orthorhombic C4H10N2O4 (Pccn), -1% isotropic strain within the (010) plane
functional: PET-MAD-S 1.6+D3(BJ) (machine-learned potential)
average volume per atom: 8.3 Å³/atom
experimental value: unstrained C4H10N2O4 (Pccn): volume = 8.60 Å³/atom (293 K, diffraction)

hexagonal NNi3 (P6322), +3% isotropic strain within the (10-10) plane
functional: DFT-HSE06
average volume per atom: 9.9 Å³/atom

Sn3Ge3SeS3Te2 (P1)
functional: DFT-PBEsol
average volume per atom: 24.3 Å³/atom

monoclinic F2MnS6 (C2/m)
functional: rev-vdW-DF2
average volume per atom: 18.5 Å³/atom